Calculated properties

| Crystal | Space group | System | Functional | Remark | Result | measured |
|---|---|---|---|---|---|---|
| TaAlSe<sub>2</sub>Te<sub>2</sub> | - | isolated sheet, uniaxial ε = +3% along the shortest lattice translation | DFT-PBEsol | doubtful | work function 4.94 eV | - |
| ZrPtS4 | P2/m | - | PBE+D3(BJ) | - | mean electron mass 0.41 electron masses | - |
| Cd<sub>3</sub>Zr | I4/mmm | - | DFT-r2SCAN | - | density of states within about 0.2 eV of the Fermi level 0.435 states/eV per atom | - |
| Sn<sub>2</sub>GeTe<sub>4</sub>Se<sub>2</sub> | - | isolated sheet | DFT-r2SCAN | - | work function 5.41 eV | - |
| Sn<sub>2</sub>NiCuAg<sub>4</sub> | Pm | - | DFT-PBEsol | - | volume 16.5 Å³ per atom | - |
| antimony(III,V) oxide (SbO<sub>2</sub>) | I4<sub>1</sub>/amd | - | SevenNet-l3i5 (machine-learned potential) | - | energy relative to the C2/c structure 179.0 meV/atom | - |
| cubic BaSnO3 | Pm-3m | started as P4mm | DFT-PBEsol | - | energy relative to the Pm-3m structure 0.00 meV/atom; Poisson's ratio (Hill average) 0.234; longitudinal speed of sound in a polycrystal 6.238 km/s; transverse speed of sound in a polycrystal 3.676 km/s; elastic Debye temperature 501.8 K | Poisson's ratio 0.22 (ceramic, 298 K, 95% dense, derived from measured E and G), longitudinal speed of sound 6.37 km/s (at 95% of full density, at room temperature, by ultrasonic pulse-echo, on a polycrystal), transverse speed of sound 3333 m/s (cubic perovskite), Debye temperature 522 K (ceramic, from elastic constants, 95% dense, ultrasonic pulse-echo) |
| AlCr<sub>4</sub>CuTe<sub>8</sub> | F-43m | +1.2% [110] uniaxial strain | MACE-MPA-0 (machine-learned potential) | - | volume 26.6 Å³ per atom | - |